We ran r2SCAN+rVV10 on H3SiAsO6 [P1] and found that its mean atomic volume is 8.2 Å³/atom.
We ran r2SCAN meta-GGA on KMn3AsTe2 [C2/m] and found that its mean atomic volume is 29.3 Å³/atom.
We ran r2SCAN meta-GGA on BaPd2SnAs [I4/mmm] and found that its mean atomic volume is 22.6 Å³/atom.
We ran r2SCAN meta-GGA on Lu3AuC [Pm-3m] and found that its mean atomic volume is 20.6 Å³/atom.
We ran r2SCAN meta-GGA on Cr5B3 [I4/mcm] and found that its mean atomic volume is 9.0 Å³/atom. When it is measured, the volume is 9.91 Å³/atom (diffraction).
We ran r2SCAN meta-GGA on Cs2CuAlF6 [R-3m] and found that its mean atomic volume is 15.9 Å³/atom.
When KFeS2 [I-42d] is calculated with DFT (PBE), the mean atomic volume is 25.7 Å³/atom. As measured, KFeS2 (C2/c) has a volume of 24.80 Å³/atom (diffraction).
When Li2La2Ti3O10 [I4/mmm] is calculated with DFT (PBEsol), the mean atomic volume is 11.3 Å³/atom.
When Mn3F8 [P2] is calculated with r2SCAN+U, the mean atomic volume is 13.0 Å³/atom.
We ran r2SCAN meta-GGA on KPd2Tl [P6_3/mmc] and found that its mean atomic volume is 27.5 Å³/atom.
When Ca2Mg(BO3)2 [C2/m] is calculated with r2SCAN+rVV10, the mean atomic volume is 10.2 Å³/atom.
We ran r2SCAN meta-GGA on ThO2 [P4/nmm] and found that its mean atomic volume is 14.0 Å³/atom. In experiments on ThO2 (Fm-3m), the volume is 14.63 Å³/atom (diffraction).
When rock-salt ScSb [Fm-3m] (no spin) is calculated with r2SCAN meta-GGA, the mean atomic volume is 25.4 Å³/atom. In the lab, ScSb (Fm-3m) shows a volume of 25.05 Å³/atom (diffraction).
We ran r2SCAN meta-GGA on VSi2 [Fddd] and found that its mean atomic volume is 12.5 Å³/atom. Measurements on VSi2 (P6422) find a volume of 12.82 Å³/atom (diffraction).
When NbVCl6 [R3] is calculated with r2SCAN+U+rVV10, the mean atomic volume is 23.4 Å³/atom.
When LiSc2Ga [Fm-3m] is calculated with r2SCAN meta-GGA, the mean atomic volume is 19.1 Å³/atom.
When SO3I2Cl [P-1] is calculated with HSE06+D3, the mean atomic volume is 22.6 Å³/atom.
When BaAl2Se2S2 [Fddd] is calculated with HSE06 hybrid DFT, the mean atomic volume is 27.6 Å³/atom.
We ran optB86b-vdW on HgPdSe2 [C2/m] and found that its mean atomic volume is 23.3 Å³/atom.
We ran r2SCAN meta-GGA on FeTaO4 [C2/m] and found that its mean atomic volume is 12.8 Å³/atom.
When YbAcBe2Si2 [P63/mmc] is calculated with r2SCAN meta-GGA, the mean atomic volume is 19.9 Å³/atom.
When LaCuSb2 [P4/nmm] is calculated with r2SCAN+rVV10, the mean atomic volume is 24.8 Å³/atom.
We ran r2SCAN meta-GGA on TlMnTe2 [P-3m1] and found that its mean atomic volume is 29.4 Å³/atom.
We ran r2SCAN meta-GGA on K3Ca2H7 [I4/mmm] and found that its mean atomic volume is 18.8 Å³/atom.